According to r²SCAN, tetragonal Pd2B in I4/mcm has a volume per atom of 11.7 Å3/atom. As measured, Pd2B (Pnnm) has a volume of 12.47 Å³/atom (diffraction).
At the PBEsol level, Fe2NiGa inverse Heusler alloy shows a volume per atom of 11.4 Å3/atom. Measurements on Fe2NiGa (Fm-3m) find a volume of 12.07 Å³/atom (diffraction).
At the PET-OMat-S (machine-learned potential) level, L10 CoPt in P4/mmm shows a volume per atom of 13.4 Å3/atom. Experimentally, it has a volume of 13.34 Å³/atom (diffraction).
According to PET-OMat-S (machine-learned potential), tetragonal TaNbFe2Ni4 in P4/mmm ((1+1) SL) has a volume per atom of 12.3 Å3/atom.
According to rev-vdW-DF2, monoclinic MoTaO4 in P2/m has a volume per atom of 12.9 Å3/atom.
According to PBEsol, tetragonal HoTiGe in P4/nmm has a volume per atom of 20.4 Å3/atom. As measured, it has a volume of 20.30 Å³/atom (diffraction).
According to BEEF-vdW, Nb3Ti2Mo2 in R-3m has a volume per atom of 17.0 Å3/atom.
According to SevenNet-l3i5 (machine-learned potential), monoclinic Sr2In2Sn3 in C2/m has a volume per atom of 31.0 Å3/atom.